Simulation summary

MACE-MPA-0 (machine-learned potential) predicts that Co1 Ni1 Pt2 Si4 (#6) has a bulk modulus B of 176 GPa.
DFT (PBE) gives cubic diamond (C) (remark: without LO-TO splitting) a highest-frequency Γ mode without LO–TO splitting of 1291 cm-1. Measurements on C (Fd-3m) find a highest zone-centre phonon of 1332 cm⁻¹ (diamond, single crystal, T2g, Raman).
DFT (PBE) predicts that Al1 Ga6 N7 (#12) has an elastic-constant Debye temperature T<sub>D</sub> of 723.6 K.
DFT (PBEsol) predicts that ordered In<sub>0.5</sub>Ga<sub>0.5</sub>P<sub>0.75</sub>As<sub>0.25</sub> (#25) has an average electron effective mass of 0.05 m_0.
DFT (PBE) predicts that Ca2SbPO6 (Fm-3m) (at 8 GPa) has a computed bandgap energy of 2.01 eV.
PBE+D3(BJ) predicts that ordered In<sub>0.25</sub>Ga<sub>0.75</sub>Se (#156) has a directionally averaged hole effective mass (harmonic mean) of 0.184 m_0.
GW (G0W0 from PBEsol) gives Cu2 In1 O4 Sc1 (#164) a computed bandgap energy of 1.57 eV.
MACE-MPA-0 (machine-learned potential) predicts that ZrTi3NbN5 (I4mm) has an E<sub>f</sub> of -1.58 eV/atom.
r2SCAN meta-GGA predicts that AlB2-type HfB<sub>2</sub> (uniaxial [0001] strain of +3%) has a lowest Γ-point phonon frequency excluding acoustic modes (imaginary reported as negative) of 425.0 cm-1.
DFT-LDA predicts that rutile GeO2 (P42/mnm) has an elastic stiffness constant C<sub>44</sub> of 148.3 GPa, a ν (Hill average) of 0.276, a longitudinal sound velocity v<sub>l</sub> (polycrystalline) of 8.470 km s⁻¹, a transverse wave speed c<sub>T</sub> in a polycrystalline solid of 4.710 km s⁻¹ and an elastic-constant Debye temperature T<sub>D</sub> of 740.1 K. As measured, it has a C44 of 161.5 GPa (single crystal, ultrasonics), a Poisson's ratio of 0.256 (rutile, 293 K, Hill average of single-crystal elastic constants, ultrasonic pulse), a longitudinal speed of sound of 8.56 km/s (rutile, 293 K, Hill average of single-crystal elastic constants, ultrasonic pulse), a transverse speed of sound of 4.9 km/s (rutile, 298 K) and a Debye temperature of 870 K (tetragonal).
PBE+D3(BJ) predicts that Pt1 S2 Se2 Sn1 (#156) has a computed minimum vertical band gap of 1.012 eV.
r2SCAN meta-GGA gives C1 Hf2 Si1 (#59) (at 6 GPa) a computed bandgap energy of 0.00 eV.
DFT-LDA gives a freestanding sheet of ordered Sn<sub>0.5</sub>Ge<sub>0.5</sub>Bi<sub>2</sub>Te<sub>4</sub> an ionization potential of 5.08 eV.
PW91 gives Cu2 Ga1 O4 Sc1 (#149) (remark: doubtful: it includes the strain energy of another functional's geometry) an E<sub>f</sub> of -1.84 eV/atom.
DFT (PBE) predicts that a freestanding sheet of ordered W<sub>0.5</sub>Mo<sub>0.5</sub>Te<sub>2</sub> has a computed bandgap energy of 1.17 eV.
DFT (PBE) predicts that O1 Pt1 S1 (#65) has an atomic volume of 14.8 Å³ per atom.
DFT (PBE) gives ordered Ba<sub>0.5</sub>Sr<sub>0.5</sub>HfO<sub>3</sub> (#123) an atomic volume of 14.6 Å³ per atom.
PBE+U gives C6 Gd1 Ho3 Ir14 (#191) an atomic volume of 14.3 Å³ per atom.
HSE06@PBE gives ordered Ga<sub>4</sub>Sn<sub>0.5</sub>Ge<sub>0.5</sub>O<sub>8</sub> (#2) (-1% (010) biaxial strain) a computed bandgap energy of 4.06 eV.
PET-OMat-S (machine-learned potential) gives Ge11 Si1 (#156) an atomic volume of 23.6 Å³ per atom.
DFT (PBE) predicts that Cd1 Li2 Sn1 (#225) has a DOS within ~0.2 eV of E<sub>F</sub> of 0.332 states/eV per atom and a Fermi-surface average of v<sub>F</sub> of 9.535 10⁵ m/s.
r2SCAN meta-GGA gives K3 Li1 O4 V1 (#15) a magnetization M of 0.11 μB/atom.
PET-OMAD-S (machine-learned potential) gives rock-salt AgCl an atomic volume of 20.2 Å³ per atom. As measured, AgCl (Fm-3m) has a volume of 21.33 Å³/atom (diffraction).
MACE-MPA-0+D3(BJ) (machine-learned potential) predicts that Ca2SiO4 (P21/c) (-4.5% uniaxial strain along [100], other dimensions held) has a strain energy E<sub>s</sub> of 14.55 meV per atom and a σ (uniaxial, tension positive) of -7.758 GPa.
MEAM (force field) predicts that CoFe (Cm) (+2.4% uniaxial strain along [100], other dimensions held) has a strain energy E<sub>s</sub> of 5.710 meV per atom and a σ (uniaxial, tension positive) of 6.435 GPa.
BLYP predicts that Hf (#229) (at 2 GPa) has a computed bandgap energy of 0.00 eV. When Hf (P63/mmc) at ambient pressure is measured, the band gap is 0 eV (a metal, no gap).
LAK gives Fe2 Ti1 V1 (#123) (remark: doubtful) a DOS within ~0.2 eV of E<sub>F</sub> of 0.582 states/eV per atom, a Fermi-surface average of v<sub>F</sub> of 4.162 10⁵ m/s, a spin polarization near the Fermi level of 20.93 % and a largest local magnetic moment (spin contribution) of 1.950 μ_B.
DFT (PBE) predicts that Bi1 In2 (#191) has a cell length a of 5.614 Å, a c of 3.283 Å, a density of 8.130 g/cc and a mean nearest-neighbour distance of 3.255 Å. In the lab, it shows a = 5.5 Å (β).
DFT (PBE) predicts that SnGeO4 (Pmn21) (+2% biaxial strain in the (010) plane) has a cell length a of 3.156 Å, a b lattice parameter of 9.123 Å, a c of 4.727 Å, a density of 6.231 g/cc, a mean nearest-neighbour distance of 1.970 Å and a shortest center-to-vertex distance in the Ge coordination polyhedron of 1.907 Å.
DFT (PBE) predicts that LaNbSe4 (I41/a) (-3% biaxial strain in the (001) plane) has a computed minimum vertical band gap of 0.788 eV.
r2SCAN meta-GGA predicts that ZrNb2MoN4 (Cm) (+3% biaxial strain in the (100) plane) has an atomic volume of 11.5 Å³ per atom.
mBJ gives Sn2As2O7 (P21/c) (on the lattice of Sn2P2O7) a computed minimum vertical band gap of 2.800 eV.